First-principles data

BiAlPd₄Y₄ (P4/m, No. 83) | DFT-PBE | density of states within about 0.2 eV of the Fermi level 0.569 states/eV per atom
WCrB₂ (Amm2, No. 38), on the lattice of NbWB2 | DFT-PBE | density of states within about 0.2 eV of the Fermi level 0.713 states/eV per atom | mean Fermi velocity 3.499 10⁵ m/s
Cu7In3 (C2), +1% uniaxial strain along [010] | PW91 | density of states within about 0.2 eV of the Fermi level 0.268 states/eV per atom
rock salt ZrN (Fm3̄m, No. 225), at 4 GPa | TPSS | density of states within about 0.2 eV of the Fermi level 0.330 states/eV per atom | mean Fermi velocity 10.27 10⁵ m/s
Ni₃PtGe₂Si₂ (Pm, No. 6), -0.75% biaxial strain in the (001) plane | DFT-PBE | density of states within about 0.2 eV of the Fermi level 0.319 states/eV per atom | energy relative to the unstrained cell 1.277 meV/atom | mean in-plane stress, positive in tension -1.863 GPa
Bi₂In₃Ag₃ (Pm, No. 6), at 4.5 GPa | DFT (LDA) | density of states within about 0.2 eV of the Fermi level 0.373 states/eV per atom
Sn₄Ta₃Zr₃ (Amm2, No. 38) | vdW-DF-cx | density of states within about 0.2 eV of the Fermi level 0.414 states/eV per atom
Ni (Fm-3m) | DFT-r2SCAN | density of states within about 0.2 eV of the Fermi level 1.264 states/eV per atom | mean Fermi velocity 3.462 10⁵ m/s | spin polarisation near the Fermi level -77.62 % | largest spin moment on one atom 0.759 μB; vs measured: ordered moment = 0.6 μB (for Ni, reduced to saturation at 0 K)
Ni₃Ru₃ZrSc (P4̄m2, No. 115) | DFT (LDA) | density of states within about 0.2 eV of the Fermi level 0.982 states/eV per atom
PtRuO₄ (Cmmm, No. 65), +1% uniaxial strain along [010] | DFT-PBEsol | density of states within about 0.2 eV of the Fermi level 0.615 states/eV per atom | energy relative to the unstrained cell 1.134 meV/atom | uniaxial stress, positive in tension 3.821 GPa
MoVTe₄, free-standing 2D crystal | DFT-r2SCAN | density of states within about 0.2 eV of the Fermi level 0.431 states/eV per atom
ReMoTe₄ (P6̄m2, No. 187), at 4.5 GPa | DFT (LDA) | density of states within about 0.2 eV of the Fermi level 0.561 states/eV per atom | largest spin moment on one atom 0.000 μB